Simulation summary

monoclinic PtSn2Se4S2 in C2/m was studied in rev-vdW-DF2 (remark: doubtful), where its reciprocal of the direction-averaged inverse hole effective mass equals 0.582 m0. Mn substituting for Cu (site 1 of 2) in YbCu2 in P63/mmc (1 in 24) was studied in r²SCAN, where its lattice parameter a equals 5.200 Å, its cell length c equals 8.414 Å, its average bond length at the dopant site (6 nearest neighbors) equals 2.593 Å and its atomic volume change ΔΩ/Ω0 equals 0.921 %. The (100) facet of tetragonal Ba2Ca2SbBiS in I4mm (10.4 Å thin film) was studied in r²SCAN, where its electron affinity equals 1.7 eV. The (110) surface of wolframite-type MgMoO4 in P2/c (7.2 Å film) was studied in r2SCAN+rVV10, where its VBM depth below vacuum equals 7.6 eV. Within HSE, the (010) surface of Sc2Ni2Si in C2/c (5.0 Å film) is found to have an electron work function of 3.7 eV. Within r²SCAN, orthorhombic Cu2Ag2EuSrGe4 in C222 is found to have a bulk modulus B0 of 78 GPa. A ruthenium atom occupying a niobium lattice site (Ru(Nb)) (6-fold site) in hexagonal perovskite Nb4Ba5O15 (1 out of 4) was studied in PBEsol0 (remark: doubtful), where its calculated max. energy gap near EF equals 3.055 eV. As measured, undoped Nb4Ba5O15 (P-3m1) has a band gap of 3.91 eV (powder, diffuse reflectance onset). Within r2SCAN+rVV10, monoclinic ordered GeSb2S0.5Te3.5 in Cm is found to have a lattice parameter a of 7.279 Å, a cell parameter along the b axis of 4.201 Å and a cell length c of 27.56 Å. Within r²SCAN, orthorhombic PtIrFeV in Pmmm (remark: doubtful) is found to have a density of states N(E) averaged over approximately EF ± 0.4 eV of 0.540 states/eV per atom, a near-EF spin polarization of -63.53 % and a highest spin magnetic moment among all atomic sites of 3.107 Bohr magnetons. Within HLE17, the (110) facet of monoclinic ordered In0.5Al0.5S in C2/m (15.2 Å thin film) is found to have a calculated bandgap of 1.0 eV. A niobium atom occupying a germanium lattice site (Nb(Ge)) in double perovskite La2MgGeO6 (1 out of 4) was studied in r2SCAN+rVV10, where its total spin moment ms of the cell equals 1 Bohr magnetons and its highest spin magnetic moment among all atomic sites equals 0.445 Bohr magnetons. Within MACE-MPA-0 (machine-learned potential), the (10-10) facet of trigonal Mo5Ta in P-3m1 (11.6 Å thin film) is found to have a surface energy γ of 3.1 J m⁻². Within MACE-MPA-0 (machine-learned potential), monoclinic Pd2Pt3Fe4 in C2/m is found to have a volume per atom of 14 Å³/atom. Within rev-vdW-DF2, monoclinic Ga4In2Te3Se3 in Cm is found to have an electron band mass of 0.13 m0. monoclinic PtHf2S2Se4 in Cm was studied in HSE06+D3(BJ), where its calculated bandgap equals 1.5 eV. Within GGA-PBEsol, the (100) facet of tetragonal InAu3Sb2 in I4/mmm (7.9 Å thin film) is found to have an electron work function of 4.7 eV.